Computed values

Within MACE-MPA-0+D3(BJ) (machine-learned potential), HgZnS$_{2}$ [P6$_{3}$mc, hexagonal] (+2.4% axial strain along [11-20] at fixed cross-section) (remark: without LO-TO splitting) is found to have an ω$_{max}$(Γ) of 316 1/cm.
NbReSi$_{4}$ [C2/m, monoclinic] was studied in PET-OMAD-S (machine-learned potential), where its G$_{H}$ equals 143.6 GPa, its Hill Young's modulus E$_{H}$ equals 345.9 GPa, its ν$_{H}$ equals 0.204, its aggregate compressional wave velocity V$_{P}$ equals 6.950 km/s, its aggregate shear-wave velocity V$_{S}$ equals 4.239 km/s and its Debye temperature from elastic constants equals 584.6 K.
InGa$_{4}$AlN$_{6}$ [R3, rhombohedral] was studied in PET-OMat-S+D3(BJ) (machine-learned potential), where its G$_{H}$ equals 100.0 GPa, its Hill Young's modulus E$_{H}$ equals 250.5 GPa, its second-order elastic constant C$_{11}$ equals 314.8 GPa, its second-order elastic constant C$_{12}$ equals 113.3 GPa, its second-order elastic constant C$_{13}$ equals 82.64 GPa and its second-order elastic constant C$_{33}$ equals 330.3 GPa.
In the lab, WSSe (P3m1) shows an optical gap of 1.89 eV (film, 1 layer, 4 K, reflectance contrast and photoluminescence). Within GW (G0W0 from PBE), WSSe [P-3m1] (+2% uniaxial strain along [11-20], other dimensions held) (remark: doubtful) is found to have a theoretical band gap E$_{g}$ of 1.20 eV.
When ZnO (P63mc) is measured, the Debye temperature is 440 K (calorimetric, adiabatic calorimetry below 20 K). Within DFT-LDA, B1 ZnO is found to have a Debye temperature from elastic constants of 512.9 K.
Within r2SCAN meta-GGA, La$_{2}$FeAlO$_{6}$ [P4/mmm, tetragonal] (remark: doubtful) is found to have a magnetization M of 0.25 Bohr magnetons per atom.
KFe$_{2}$S$_{6}$ [Fd-3m, cubic] (at 8 GPa) was studied in DFT (PBE) (remark: not the ground state), where its volume equals 18.0 Å3/atom.
Within DFT-LDA, Sn$_{2}$MgO$_{3}$ [P4/nmm, tetragonal] is found to have a formation energy per atom of -1.68 eV per atom.
Within rigid-ion Morse (force field), tetragonal BaTiO$_{3}$ [P4mm, tetragonal] (+2.4% axial strain along [110] at fixed cross-section) (remark: doubtful) is found to have a strain energy of 6.747 meV per atom and a uniaxial stress (tension positive) of 6.834 GPa.
Experiment gives Ba2InSbSe5 (Cmc21) a volume of 29.56 Å³/atom (153 K, diffraction). Ba$_{2}$InSbSe$_{5}$ [Cmc2$_{1}$, orthorhombic] was studied in DFT-LDA, where its volume equals 28.6 Å3/atom.
TaNb2N3 [P-6m2] (+2.25% biaxial strain in the (0001) plane) was studied in DFT (PBEsol), where its strain perpendicular to the (0001) plane equals -0.768 %.
In the lab, unstrained TiSe2 (1T, normal state (1x1x1), P-3m1) shows a band gap of 0.07 eV (300 K, earlier equilibrium experiments). 1T-TiSe2 [P-3m1] (+2% biaxial strain in the (0001) plane) was studied in r2SCAN+D3(BJ), where its theoretical band gap E$_{g}$ equals 0.00 eV.